Calculated properties

crystal, observed, theory, unit-cell edge length a [Å], density [g/cm3], average nearest-neighbour interatomic distance [Å]
L21 AlCu2Zr, a = 6.216 Å, DFT-PBEsol, 6.172, 6.931, 2.672